Calculated properties

CaPd5 (P6/mmm)
functional: DFT-r2SCAN
electronic DOS in a window of about ±0.2 eV centered on the Fermi energy: 0.856 states/eV per atom
arithmetic mean of the Voigt and Reuss shear moduli: 53.63 GPa
Young's modulus (Voigt–Reuss–Hill average): 141.3 GPa
C$_{11}$: 187.9 GPa
C$_{12}$: 90.17 GPa
C$_{13}$: 92.29 GPa

Ta3W2C5 (Immm), -0.5% biaxial strain in the (001) plane
functional: DFT-r2SCAN
electronic DOS in a window of about ±0.2 eV centered on the Fermi energy: 0.369 states/eV per atom

Ta$_{2}$PdS$_{3}$Se$_{3}$, 2D sheet, +4.8% uniaxial strain in its plane, at right angles to a shortest lattice vector
functional: DFT-PBEsol
electronic DOS in a window of about ±0.2 eV centered on the Fermi energy: 0.121 states/eV per atom

RuMoWTa (#216), +3% biaxial strain in the (001) plane, other dimensions held
functional: DFT-PBEsol
electronic DOS in a window of about ±0.2 eV centered on the Fermi energy: 0.835 states/eV per atom
Fermi velocity averaged over the Fermi surface: 3.590 10⁵ m/s
ΔE vs. the undeformed cell: 52.42 meV/atom
average in-plane stress (σ$_{xx}$ + σ$_{yy}$)/2 (tensile > 0): 17.08 GPa

HfVS2Se2, sheet
functional: RPBE
electronic DOS in a window of about ±0.2 eV centered on the Fermi energy: 0.740 states/eV per atom
maximum local spin moment: 0.001 μ_B

SnAlCr$_{2}$Ti$_{4}$ (#166)
functional: optB86b-vdW
electronic DOS in a window of about ±0.2 eV centered on the Fermi energy: 0.513 states/eV per atom

Ga$_{2}$BSb$_{3}$ (#156), at 1.5 GPa
functional: DFT-PBE
electronic DOS in a window of about ±0.2 eV centered on the Fermi energy: 0.048 states/eV per atom

Ni3Ga2Sn2 (Cm), +2% uniaxial strain along [100], other dimensions held
functional: DFT-PBE
electronic DOS in a window of about ±0.2 eV centered on the Fermi energy: 0.486 states/eV per atom
ΔE vs. the undeformed cell: 2.545 meV/atom
axial stress under uniaxial loading (tensile positive): 2.835 GPa

AlNb (#12)
functional: DFT-PBEsol
electronic DOS in a window of about ±0.2 eV centered on the Fermi energy: 0.634 states/eV per atom

MoTiSe$_{4}$ (#187), +0.75% shear strain between [0001] and [11-20]
functional: rev-vdW-DF2
remark: doubtful
electronic DOS in a window of about ±0.2 eV centered on the Fermi energy: 0.223 states/eV per atom

Ga$_{3}$NAs$_{2}$ (#156)
functional: DFT-PBE
electronic DOS in a window of about ±0.2 eV centered on the Fermi energy: 0.102 states/eV per atom

Hf$_{2}$TiSi$_{6}$ (#21)
functional: DFT (LDA)
electronic DOS in a window of about ±0.2 eV centered on the Fermi energy: 0.377 states/eV per atom

Au$_{2}$Ti (#139), +1.6% biaxial strain in the (001) plane
functional: DFT (LDA)
electronic DOS in a window of about ±0.2 eV centered on the Fermi energy: 0.704 states/eV per atom
Fermi velocity averaged over the Fermi surface: 1.527 10⁵ m/s
maximum local spin moment: 0.000 μ_B

TaTiN$_{2}$ (#187), at 2 GPa
functional: DFT-PBEsol
electronic DOS in a window of about ±0.2 eV centered on the Fermi energy: 0.434 states/eV per atom
Fermi velocity averaged over the Fermi surface: 3.903 10⁵ m/s

β-tin Ge (I41/amd)
functional: DFT-PBE
electronic DOS in a window of about ±0.2 eV centered on the Fermi energy: 0.417 states/eV per atom
Fermi velocity averaged over the Fermi surface: 13.08 10⁵ m/s

Ta$_{6}$GeSi (#200), +1% biaxial strain in the (110) plane
functional: DFT-r2SCAN
electronic DOS in a window of about ±0.2 eV centered on the Fermi energy: 0.963 states/eV per atom

Cu3AsP2Cl2 (Fmm2)
functional: PBE+U
electronic DOS in a window of about ±0.2 eV centered on the Fermi energy: 0.377 states/eV per atom

Sn$_{2}$SeTe$_{3}$ (#156), on the lattice of Mo2SeTe3
functional: DFT (LDA)
electronic DOS in a window of about ±0.2 eV centered on the Fermi energy: 0.599 states/eV per atom

TaSe2, sheet, on the lattice of MoSe2
functional: DFT-PBEsol
electronic DOS in a window of about ±0.2 eV centered on the Fermi energy: 0.970 states/eV per atom

AlPrGe (#109)
functional: DFT-PBE
electronic DOS in a window of about ±0.2 eV centered on the Fermi energy: 4.082 states/eV per atom
spin polarization ratio near the Fermi energy: 91.63 %
maximum local spin moment: 2.041 μ_B
measured: ordered moment 2.29 μB (for Pr, at 1.6 K, by neutron diffraction, on a powder)

PbAu$_{2}$Na$_{2}$Ge (#8), +4.5% biaxial strain in the (001) plane, other dimensions held
functional: PBE+D3(BJ)
electronic DOS in a window of about ±0.2 eV centered on the Fermi energy: 0.288 states/eV per atom

SrGa2H2 (P-3m1)
functional: DFT-r2SCAN
electronic DOS in a window of about ±0.2 eV centered on the Fermi energy: 0.036 states/eV per atom

NbVC$_{2}$ (#187), -3% biaxial strain in the (0001) plane, other dimensions held
functional: DFT (LDA)
electronic DOS in a window of about ±0.2 eV centered on the Fermi energy: 0.505 states/eV per atom
Fermi velocity averaged over the Fermi surface: 4.078 10⁵ m/s

ZnSnN$_{2}$ (zinc tin nitride) (#187)
functional: rVV10
electronic DOS in a window of about ±0.2 eV centered on the Fermi energy: 0.285 states/eV per atom
Fermi velocity averaged over the Fermi surface: 2.804 10⁵ m/s